{"formula": "Au₅In₂Sb₂", "sg": "P-3m1, no. 164", "case": "(11-20) facet, 8.2 Å thin film", "xc": "DFT-r2SCAN", "work function φ [eV]": 4.32}
{"formula": "monostrontium ruthenate (SrRuO₃)", "sg": "Imma, no. 74", "observed": "SrRuO3 (Pnma): net moment = 0.324 μB/atom (roughly, extrapolated to 0 K, by SQUID magnetometry, on a single crystal)", "xc": "DFT-HSE06", "net magnetic moment μ [μB per atom]": 0.40}
{"formula": "Sr₂HfTiO₆", "sg": "C2/m, no. 12", "case": "neutral Hf on the Sr site, supercell size: 30 atoms, reference: pure elements", "xc": "r²SCAN+rVV10", "remark": "doubtful: it includes the strain energy of another functional's geometry", "formation energy E_f [eV]": 2.62}
{"formula": "YTi2Co2", "sg": "I4/mmm", "xc": "DFT-r2SCAN", "electronic density of states near the Fermi level (within about 0.4 eV) [states/eV per atom]": 0.785}
{"formula": "Mn2Al", "sg": "I4/mmm", "xc": "PET-OMat-S (machine-learned potential)", "single-crystal elastic constant C44 [GPa]": 173.7, "polycrystalline Poisson's ratio ν (Hill average)": 0.237, "longitudinal sound velocity v_l (polycrystalline) [km s⁻¹]": 7.569, "isotropic aggregate V_S [km s⁻¹]": 4.446, "θ_D from elastic constants [K]": 650.1}
{"formula": "In₂Ga₂BAs₅", "sg": "I-4m2, no. 119", "xc": "DFT-PBEsol", "single-crystal elastic constant C44 [GPa]": 45.46, "polycrystalline Poisson's ratio ν (Hill average)": 0.284, "Vickers hardness (empirical model) [GPa]": 5.312, "longitudinal sound velocity v_l (polycrystalline) [km s⁻¹]": 4.592, "isotropic aggregate V_S [km s⁻¹]": 2.523, "θ_D from elastic constants [K]": 295.9}
{"formula": "SrLaAgSTe₂", "sg": "Cmcm, no. 63", "case": "(010) facet, 14.4 Å thin film", "xc": "DFT-HSE06", "EA [eV]": 2.41}
{"formula": "Zn2CrAl3O8", "sg": "R-3m", "xc": "rSCAN", "largest local magnetic moment (spin contribution) [μB]": 2.869}
{"formula": "ZrPd₄Zn₅", "sg": "P4/mmm, no. 123", "case": "neutral vacancy on the Pd sublattice (next to 5 Pd, 8 Zn and 1 Zr), supercell size: 40 atoms, reference: pure elements", "xc": "DFT-PBEsol", "formation energy E_f [eV]": 1.59}
{"formula": "VMo₂CrN₄", "sg": "P3m1, no. 156", "xc": "MACE-MPA-0 (machine-learned potential)", "remark": "without LO-TO splitting", "highest Γ-point phonon frequency [cm⁻¹]": 570}
{"formula": "Pt₂Au₂Mg₃Ag", "sg": "R-3m, no. 166", "xc": "MACE-MPA-0 (machine-learned potential)", "θ_D from elastic constants [K]": 190.6}
{"formula": "La₅Se₄S", "sg": "I4/mmm, no. 139", "case": "(100) facet, 6.3 Å thin film", "xc": "DFT-PBEsol", "remark": "doubtful", "electronic density of states near the Fermi level (within about 0.2 eV) [states/eV per atom]": 0.559}